compound & space group & system & theory & remark & result & experiment \\
\hline
O6 Si2 Zr1 & #21 & P = 3 GPa & LAK & - & calculated minimum vertical band gap 5.429 eV & - \\
Mo2 S3 Se1 & - & isolated sheet, uniaxial strain εxx = -0.75%, x ∥ shortest lattice vector & HSE06@PBE & doubtful & conduction band minimum below the vacuum level 3.52 eV & - \\
Hf1 Se8 Ti2 Zr1 & #21 & biaxially strained by -0.75% in the (010) plane & DFT-r2SCAN & - & a 7.316 Å; unit-cell edge length b 11.10 Å; c 7.319 Å; mass density 5.572 g/cm³; average distance from each atom to its closest neighbor 2.562 Å; distance from titanium to the closest atom in its first coordination shell 2.532 Å & - \\
As2 Ga2 In3 Sb3 & #44 & - & DFT-PBE & - & calculated band-gap energy 0.00 eV & - \\
Ti & P6/mmm & at 2 GPa & rev-vdW-DF2 & - & mean atomic volume 16.5 Å³/atom & Ti (P63/mmc) at ambient pressure: volume 17.66 Å³/atom (diffraction) \\
Be4 Se1 Te3 & #115 & - & DFT-PBEsol & - & conduction-band effective mass 0.36 m_e & - \\
As1 Cd1 P1 Ti1 & #160 & - & DFT-PBE & - & calculated band-gap energy 0.60 eV & - \\
Sb2 Sn1 Te4 & #166 & biaxially strained by +0.8% in the (0001) plane & rev-vdW-DF2 & - & a 4.401 Å; c 41.12 Å; mass density 6.302 g/cm³; average distance from each atom to its closest neighbor 3.092 Å; distance from tellurium to the closest atom in its first coordination shell 3.039 Å; longest Te–X distance (X = first-shell neighbor) 3.208 Å & unstrained Sb2 Sn1 Te4 (trigonal, R-3m): a = 4.296, c = 41.546 Å (XRD), density 6.493 g/cm³ (calculated from lattice parameters) \\
Lu1 Nb1 Se6 & #6 & P = 4 GPa & PBE+D3(BJ) & - & density of electronic states g(E) within roughly 0.2 eV on either side of the Fermi level 0.255 states/eV per atom & - \\
Ni1 Si2 & #225 & ε_[001] = +3%, uniaxial & DFT-r2SCAN & without LO-TO splitting & highest-frequency Γ mode without LO–TO splitting 344 cm^-1 & - \\
Cu1 O3 Sr2 & #71 & ε_[010] = +0.75%, uniaxial & DFT-PBE & - & density of electronic states g(E) within roughly 0.2 eV on either side of the Fermi level 0.121 states/eV per atom; E_strained − E_unstrained 0.325 meV atom⁻¹ & - \\
rock-salt ScN & Fm-3m & - & DFT-PBE & - & mean atomic volume 11.5 Å³/atom & volume 11.39 Å³/atom (diffraction) \\
Fe3 Ge1 O1 S4 & #187 & biaxially strained by -1.2% in the (0001) plane & MACE-MPA-0 (machine-learned potential) & - & mean atomic volume 17.5 Å³/atom & - \\
Nb1 Ru2 Ti1 & #123 & +2.4% shear deformation between [110] and [001] & DFT-PBE & - & density of electronic states g(E) within roughly 0.2 eV on either side of the Fermi level 0.807 states/eV per atom; avg. Fermi velocity vF 3.244 10⁵ m/s; E_strained − E_unstrained 2.312 meV atom⁻¹; τ 2.048 GPa & - \\
B1 In1 P1 Sb1 & #25 & - & DFT-r2SCAN & - & mean atomic volume 21.5 Å³/atom & - \\
I2 Mo1 P2 W1 & #26 & ε_[001] = +2%, uniaxial & r²SCAN+D3(BJ) & - & longest W–X distance (X = first-shell neighbor) 3.060 Å; mean ε_trans -0.578 % & - \\
cubic BaTiO₃ & #221 & - & DFT-HSE06 & - & calculated band-gap energy 3.15 eV & band gap 3.41 eV (thermal gap from high-temperature equilibrium conductivity (above 600 C), conductivity minimum vs PO2) \\
Cl1 F6 K2 Pb1 & #225 & P = 0.5 GPa & DFT-r2SCAN & - & density of electronic states g(E) within roughly 0.2 eV on either side of the Fermi level 0.834 states/eV per atom & - \\
Sc₂CH₂ & #119 & - & PET-OMat-S (machine-learned potential) & - & mean atomic volume 17.4 Å³/atom & - \\
Ga2 In1 N3 & #156 & biaxially strained by +1% in the (0001) plane & GFN1-xTB (tight binding) & - & mean atomic volume 14.4 Å³/atom & - \\
NbS2 & P-3m1 & - & PBE+D3(BJ) & - & minimum optical phonon frequency ω_min at the Γ point (imaginary modes negative) 233.5 cm^-1 & - \\
CoAl₂O₄ spinel & - & - & DFT (LDA) & not the ground state & largest atomic spin magnetic moment 2.611 μB & ordered moment 1.9 μB (spinel, for Co, 3 K, neutron powder diffraction) \\
Mg3 P8 Si4 Zn1 & #1 & - & DFT-PBEsol & - & mean atomic volume 20.3 Å³/atom & - \\
Mg4 Se3 Te1 & #8 & - & DFT-PBEsol & - & conduction-band effective mass 0.19 m_e & - \\
W2Mo3N5 & P-6m2 & +1.6% uniaxial strain along [0001] & MACE-MPA-0 (machine-learned potential) & - & E_strained − E_unstrained 6.159 meV atom⁻¹; σ (uniaxial, tension positive) 12.45 GPa & - \\
A-type Sc₂O₃ & - & - & HSEsol & - & calculated minimum vertical band gap 5.634 eV & Sc2O3 (Ia-3): band gap 6.0 eV (approximate) \\
MgPb4Se2Te3 & I-4m2 & - & DFT-PBEsol & - & harmonic mean of the directional hole effective masses 0.465 m_e & - \\
C4 Nb3 Ta1 & #156 & in the TaNb₃N₄ lattice & DFT-PBE & - & density of electronic states g(E) within roughly 0.2 eV on either side of the Fermi level 0.644 states/eV per atom & - \\
K1 Nb2 O6 Sc1 & #38 & - & DFT-r2SCAN & - & density of electronic states g(E) within roughly 0.2 eV on either side of the Fermi level 0.326 states/eV per atom & - \\
As2 Fe1 Rb1 Zr1 & #119 & FM & DFT-PBE & - & net magnetization 0.60 μB/atom & - \\
Al2 S1 Se1 & - & isolated sheet, both in-plane lattice constants changed by +1.5% & revPBE & - & conduction band minimum below the vacuum level 3.67 eV & - \\
Co1 F6 Hf1 & #225 & - & r²SCAN+rVV10 & - & spin polarization ratio near the Fermi energy -100 %; largest atomic spin magnetic moment 2.631 μB & - \\